DFT results

With DFT (r2SCAN), we obtain for Ni3Au (P63/mmc) a total magnetic moment per atom of 0.51 μ_B/atom. As measured, Ni0.75Au0.25 (alloy, Fm-3m) has a saturation moment per atom of 0.32 μB (quenched solid solution, from saturation magnetisation extrapolated to 0 K).

With SCAN+rVV10, we obtain for Cs4NiO4 (C2/m) a total magnetic moment per atom of 0.22 μ_B/atom.

With DFT (r2SCAN), we obtain for Co2Ni2Cu3 (Imm2) a total magnetic moment per atom of 0.71 μ_B/atom.

Calculations on Cr3Ge5Se2Te6 (Cm) with hybrid DFT (HSE06) yield a total magnetic moment per atom of 0.76 μ_B/atom.

Calculations on La2Fe4RhB4 (Fmmm) with PBEsol+SOC yield a total magnetic moment per atom of 0.24 μ_B/atom.

With DFT (r2SCAN), we obtain for Fe4Co3PtB4 (Amm2) a total magnetic moment per atom of 1.15 μ_B/atom.

With DFT-PBEsol, we obtain for Y2MnIr4As3 (P-4m2) (remark: not the ground state) a total magnetic moment per atom of 0.18 μ_B/atom.

Calculations on CrAu6In (P4/mmm) (ferromagnetic (001) planes stacked antiferromagnetically) with r2SCAN-L yield a total magnetic moment per atom of 0.00 μ_B/atom.

Calculations on Fe4Pt6CoNi (P4/mmm) (pressurized to 8 GPa) with DFT-PBEsol yield a total magnetic moment per atom of 1.29 μ_B/atom.

Calculations on Co3Fe2Ni2 (Imm2) (at 15 GPa) with hybrid DFT (HSE06) yield a total magnetic moment per atom of 1.81 μ_B/atom.

With r2SCANh, we obtain for ilmenite NiTiO3 (R-3) a total magnetic moment per atom of 0.40 μ_B/atom. Experimentally, it has a saturation moment per atom of 0.446 μB (in a saturating field, 1.5 K, pulsed-field magnetisation).

Calculations on Cs2MnF4 (I4/mmm) with DFT (r2SCAN) yield a total magnetic moment per atom of 0.71 μ_B/atom.